DFT results

Within r2SCAN meta-GGA, RbMgRu4SiAs3 (space group I4/mmm) is found to have a magnetic moment of 0.00 μ_B/atom. Mg3Fe3Ti2O12 (space group P1) was studied in r2SCAN meta-GGA, where its crystal density equals 4.33 g/cm3, its E_hull (compound itself excluded from the hull) equals 38 meV per atom and its cohesive energy Ec equals 5.65 eV per atom. In experiments on Cs2Mn3S4 (Ibam), the density is 3.86 g/cm³ (orthorhombic, single crystal, X-ray). Within HSE06 hybrid DFT, Cs2Mn3S4 (space group Ibam) is found to have a calculated smallest direct gap of 3.69 eV and a crystal density of 3.75 g/cm3. Within DFT (PBE), LiSrAs (space group P63/mmc) is found to have a crystal density of 3.91 g/cm3, an E_hull (compound itself excluded from the hull) of -62 meV per atom and a cohesive energy Ec of 3.10 eV per atom. chalcopyrite ZnGeN2 was studied in r2SCAN meta-GGA, where its magnetic moment equals 0.00 μ_B/atom. Within r2SCAN meta-GGA, CaB2S4 (space group I-4) is found to have a crystal density of 2.52 g/cm3 and an E_hull (compound itself excluded from the hull) of 62 meV per atom. Within r2SCAN meta-GGA, VReGa8 (space group Pm-3m) is found to have a calculated bandgap energy of 0.00 eV. Experiment gives Li2BeSiO4 (liberite, Pc) a density of 2.688 g/cm³. Li2BeSiO4 (space group Pmn21) was studied in r2SCAN meta-GGA, where its crystal density equals 2.74 g/cm3 and its cohesive energy Ec equals 5.67 eV per atom. Within r²SCAN+rVV10, Rb2Mn3Te4 (space group C222) is found to have a crystal density of 4.79 g/cm3 and a cohesive energy Ec of 3.36 eV per atom. Within HSE06 hybrid DFT, Li2Ga2O(BO3)2 (space group P21/m) is found to have a calculated smallest direct gap of 5.82 eV, a crystal density of 3.12 g/cm3 and an E_hull (compound itself excluded from the hull) of 61 meV per atom. Measurements on FeF3 (R-3c) find a formation enthalpy of -1042.3 kJ/mol, or -2.7007 eV/atom (298 K). ReO3-type FeF3 (space group Pm-3m) was studied in DFT (PBE), where its E_form equals -2.19 eV per atom. LiBaAs (space group P-6m2) was studied in r²SCAN+rVV10, where its E_form equals -1.15 eV per atom. Within r2SCAN meta-GGA, FeCrO2(OH)2 (space group Fdd2) is found to have a current spin polarization along the optimal direction of 0.0 %, a max. AM spin splitting of 0.00 eV, a mean altermagnetic band splitting of 0.000 eV and an E(lowest non-altermagnetic order) − E(lowest altermagnetic order) of -2.5 meV per magnetic atom. Within r²SCAN+rVV10, CrVO3 (space group P1) is found to have a crystal density of 5.16 g/cm3. Within r2SCAN meta-GGA, WCo2ZnAl4 (space group I4/mmm) is found to have a bulk modulus B0 of 175 GPa. Within r²SCAN+rVV10, AcBi2O4I (space group Pmmn) is found to have an E_form of -1.99 eV per atom. Experiment gives MnNiSb (F-43m) a volume of 17.29 Å³/atom (diffraction). Within r2SCAN meta-GGA, MnNiSb (space group P63mc) is found to have a mean atomic volume of 16.9 A^3/atom. Within r²SCAN+rVV10, TlLaF4 (space group I41/amd) is found to have a modulus of elasticity in shear of 19 GPa and an elastic modulus (E) of 52 GPa. La3Pt4Ge4 (space group Immm) was studied in r2SCAN meta-GGA, where its current spin polarisation (positive for majority spin) equals 0.0 %. Within r2SCAN meta-GGA, Lu3YN4 (space group P4/mmm) is found to have a crystal density of 10.19 g/cm3, an E_hull (compound itself excluded from the hull) of 10 meV per atom and a cohesive energy Ec of 6.56 eV per atom. KAs4O6Cl (space group P6/mmm) was studied in r²SCAN+rVV10, where its crystal density equals 3.76 g/cm3, its E_hull (compound itself excluded from the hull) equals -12 meV per atom and its cohesive energy Ec equals 4.11 eV per atom. Hf3Zr2FeSn3 (space group P63/mcm) was studied in r2SCAN meta-GGA, where its mean atomic volume equals 20.8 A^3/atom. Within HSE06 hybrid DFT, KCuMoS4 (space group I-4) is found to have a calculated smallest direct gap of 2.37 eV. MnPtAs (space group P4/nmm) was studied in r2SCAN meta-GGA, where its mean atomic volume equals 16.5 A^3/atom.